Computed values

Q: What does PBE give for the La/GaP(110) interface with an interlayer of 3 atomic layers of Si?
A: The electron SBH is 1.43 eV, the log10 DOS at mid-gap is 13.44 per eV and cm², the work of separation (WoS) is 2.53 J m-2 and the Schottky pinning parameter S is 0.096.

Q: What does the study of a defect (r2SCAN, against HSE06's band edges) give for a C_N center in Li5SiN3 in C2/m?
A: The ΔHf of the defect at EF = E_VBM + Eg/2 in its most favorable growth limit is 1.41 eV.

Task: estimate the the learned potential PET-MAD, at its own relaxed structure and not DFT's result for LuOs2BC in Cmcm.
Answer: volume after relaxation with a machine learning potential 13.01 Å³/atom, MLIP formation energy (MLIP-relaxed structures) -0.383 eV per atom and ΔE_MLIP vs. competing phases (all phases MLIP-relaxed) 22 meV atom⁻¹

Q: What does DFT-r2SCAN give for a H_i center in YCo3 in C2/m?
A: The binding energy of a single interstitial H atom is 0.18 eV, the effective volume of one added hydrogen atom is 0.8 Å3 and the Δμ_tot of the cell upon incorporation of a single H atom is -0.45 μB.

Experimentally, Pb2MgWO6 (Pnma) has a volume of 12.88 Å³/atom (diffraction).
Task: estimate the DFT-r2SCAN result for Pb2MgWO6 in Fm-3m.
Answer: mean atomic volume 12.7 Å³/atom

Q: What does r2SCAN+rVV10 give for LiTbCl4 in I41/a?
A: The mean atomic volume is 22.2 Å³/atom.

Task: estimate the DD-r2SCANH result for O3-NaScO2.
Answer: lowest direct band-to-band transition energy minus band gap in DD-r2SCANH 0.73 eV

Q: What does DFT-r2SCAN give for the (100) facet of CaBe2Ge2-type BaPt2As2?
A: The surface energy σ is 0.58 J m-2.

Task: estimate the DFT-r2SCAN result for the (001) facet of Ni13Sn3Te2 in I4/mmm (nonmagnetic calculation).
Answer: surface energy σ 0.43 J m-2

Q: What does DFT-r2SCAN give for Ca3O2(OH)2 in R-3m?
A: The ρ_calc is 2.87 g cm⁻³, the E_hull (compound itself excluded from the hull) is 12 meV atom⁻¹ and the E_coh per atom is 5.02 eV per atom.

Q: What does DFT-PBE give for Pd/Rh(100) grown at 410 K with a flux of 0.05 ML s⁻¹?
A: The terrace diffusion barrier Ed is 0.725 eV and the downward interlayer diffusion barrier is 0.814 eV.

Q: What does DFT-r2SCAN give for MoSe2: monolayer MoSe2 with 1 F, 1 Mo and 1 O added, and 1 Se removed, structure 80d7d1?
A: The energy relative to the starting structure is -5.86 eV.

Q: What does r2SCAN+rVV10 give for Cs3SbTe4 in P1?
A: The mean atomic volume is 45.7 Å³/atom.

Q: What does DFT-r2SCAN give for BaNi4Ge in Cmmm?
A: The ρ_calc is 8.00 g cm⁻³, the E_coh per atom is 4.18 eV per atom and the electronic density of states at the Fermi level N(EF) is 0.41 per eV per atom.

Q: What does DFT-r2SCAN give for NbIBr in F-43m?
A: The formation energy is -0.75 eV per atom.

Task: estimate the r2SCAN+rVV10 result for Li2BaSnS4 in I-42m.
Answer: formation energy -1.47 eV per atom